Computed values

CuCo (Pmma, No. 51)
functional: SevenNet-l3i5 (machine-learned potential)
volume: 11.5 Å³/atom

TaNb3Ni8 (P3m1, No. 156), +1% biaxial strain in the (10-10) plane
functional: PBEsol
volume: 12.6 Å³/atom

BaWPO6 (P312, No. 149)
functional: r2SCAN
volume: 13.8 Å³/atom

Li2S (Pnma, No. 62)
functional: PBEsol
volume: 14.0 Å³/atom
experiment: Li2S (Fm-3m): volume 15.62 Å³/atom (diffraction)

Ti2ZrPd4Ge2Si2 (Immm, No. 71)
functional: HSE06
volume: 15.5 Å³/atom

Mn6ZnGeN2 (P4/mmm, No. 123)
functional: LDA
volume: 10.0 Å³/atom

AuGeSb (F-43m, No. 216)
functional: PET-OMat-S (machine-learned potential)
volume: 24.1 Å³/atom

VTi2Si3C6 (P3m1), +2% uniaxial strain along [11-20]
functional: MACE-MPA-0 (machine-learned potential)
volume: 11.6 Å³/atom

TaSe2 (Fmm2, No. 42), -2% biaxial strain in the (010) plane
functional: r²SCAN+D3(BJ)
volume: 21.6 Å³/atom
experiment: unstrained TaSe2 (P63/mmc): volume 21.58 Å³/atom (diffraction)

Ir3Pd2Cu (P-3m1), at 3 GPa
functional: PBEsol
volume: 13.7 Å³/atom

La2Pd2Au3 (C2/m, No. 12), -1.5% biaxial strain in the (010) plane
functional: PET-OMAD-S (machine-learned potential)
volume: 20.9 Å³/atom

Ta2W3 (R-3m), -1.5% uniaxial strain along [0001]
functional: EAM (force field)
volume: 16.5 Å³/atom